Simulation summary

| Crystal | Space group | Case | Method | Remark | Result | observed |
|---|---|---|---|---|---|---|
| platinum digermanide | Fm-3m | - | TPSS | doubtful | density of states within about 0.4 eV of the Fermi level 0.409 states/eV per atom | - |
| half-Heusler MgPtSb | F-43m | - | GW (G0W0@PBE) | - | computed band gap 0.00 eV | - |
| Ag1 Al3 Ti2 | Cmmm | - | PET-OMat-S (machine-learned potential) | - | shear modulus (Hill average) 57.99 GPa; Young's modulus (Hill average) 146.7 GPa; Poisson's ratio (Hill average) 0.265; longitudinal speed of sound in a polycrystal 6.117 km/s; transverse speed of sound in a polycrystal 3.460 km/s; elastic Debye temperature 452.2 K | - |
| Hg3 S2 Se1 | C2 | - | HSE06+D3(BJ) | - | computed band gap 1.68 eV | - |
| Pt1 S3 Se1 Sn1 | C2/m | - | PET-OMAD-S (machine-learned potential) | - | lowest optical phonon at the zone centre (negative if imaginary) 64.19 cm⁻¹; mean lattice thermal conductivity at 300 K 10.29 W/(m K); mean lattice thermal conductivity at 300 K with a single isotope of each element 10.53 W/(m K) | - |
| Ba1 Cd3 Pt1 | I4mm | on the lattice of BaPtIn3 | SevenNet-l3i5 (machine-learned potential) | without LO-TO splitting | top optical phonon 144 cm⁻¹ | - |
| S3 Ta1 Te1 W1 | P3m1 | +3% uniaxial strain along [1-100] | rVV10 | - | volume 21.4 Å³ per atom | - |
| Au3 Cd1 Mg2 Zn2 | Immm | - | HSE06 | - | bulk modulus 80 GPa | - |
| Ag1 Cd1 Y2 | P4/mmm | - | LDA+SOC | - | density of states within about 0.2 eV of the Fermi level 1.041 states/eV per atom; mean Fermi velocity 2.703 10⁵ m/s | - |
| Cd3 S1 Se4 Zn2 | Imm2 | - | HSE06 | - | computed smallest direct gap 1.948 eV | - |
| CaZrH6 | Fm-3m | - | HSE06 | - | mean electron mass 1.16 electron masses | - |
| Ge1 Ni3 | P63/mmc | - | LDA | without LO-TO splitting | top optical phonon 317 cm⁻¹ | - |
| aluminum(III) oxide | R3m | - | HSE06 | - | volume 9.0 Å³ per atom | Al2O3 (R-3c): volume = 8.47 Å³/atom (diffraction) |
| Ca2ZnH3O3F3 | Cm | - | PBEsol | doubtful | hole mass (harmonic mean over directions) 3.695 m_e | - |
| Ga1 Ni1 Y2 | P4/mmm | - | LDA (VWN)+SOC | doubtful | mean Fermi velocity 3.743 10⁵ m/s | - |
| ZrVGa | P4/nmm | - | r2SCAN | - | density of states within about 0.2 eV of the Fermi level 0.844 states/eV per atom | - |
| S3 Se1 Sn1 Sr2 | Ama2 | - | MACE-MPA-0 (machine-learned potential) | without LO-TO splitting | top optical phonon 337 cm⁻¹ | - |
| B3 Cr1 | R-3m | - | TM | - | energy of formation -0.27 eV per atom | - |
| Cu1 Ti2 V3 | R-3m | - | MACE-MPA-0 (machine-learned potential) | - | lowest optical phonon at the zone centre (negative if imaginary) 99.63 cm⁻¹ | - |
| Ge1 Mo2 Sn1 | R-3m | - | PBEsol+SOC | - | density of states within about 0.2 eV of the Fermi level 0.828 states/eV per atom | - |
| Ir1 Ti1 V2 | P42/mmc | - | LDA | - | volume 13.5 Å³ per atom | - |
| Sc2 Se3 Te1 | P1 | - | SOGGA | - | lowest optical phonon at the zone centre (negative if imaginary) 46.95 cm⁻¹ | - |
| Al4 Cu1 Ir1 | P4/mcc | - | r2SCAN | - | volume 15.5 Å³ per atom | - |
| graphite (carbon) | P63/mmc | -1% uniaxial strain along [1-100] | rVV10 | without LO-TO splitting | top optical phonon 1603 cm⁻¹ | unstrained C (graphite, P63/mmc): highest zone-centre phonon = 1587 cm⁻¹ (single crystal, E1u mode, infrared-active) |
| N1 P1 S2 Y4 | P2/m | - | HSE06 | - | density of states within about 0.2 eV of the Fermi level 0.255 states/eV per atom | - |
| 9R-BaRuO3 | R-3m | -3.6% uniaxial strain along [11-20], other dimensions held | PBEsol | doubtful: the average over energy may be far from the value at the Fermi level itself, and can even change the other way | density of states within about 0.4 eV of the Fermi level 0.573 states/eV per atom | - |
| Cd2HgZnS3Se | Pm | - | Stillinger-Weber (force field) | - | volume 24.3 Å³ per atom | - |
| Fe1 Ge1 K2 Te4 | I-42m | - | PBEsol | without LO-TO splitting | top optical phonon 243 cm⁻¹ | - |
| Ga2 Mg1 Sr1 | R3m | - | PBEsol | - | lowest optical phonon at the zone centre (negative if imaginary) 78.53 cm⁻¹ | - |
| Cs1 Cu3 S2 | C2/m | - | PBEsol | - | lowest optical phonon at the zone centre (negative if imaginary) 29.33 cm⁻¹ | - |
| Fe1 Ge2 Ir1 Sr1 | I-4m2 | - | MACE-MPA-0 (machine-learned potential) | - | volume 19.1 Å³ per atom | - |
| Ba2AgCuP2 | P-6m2 | - | LDA | - | density of states within about 0.2 eV of the Fermi level 0.110 states/eV per atom | - |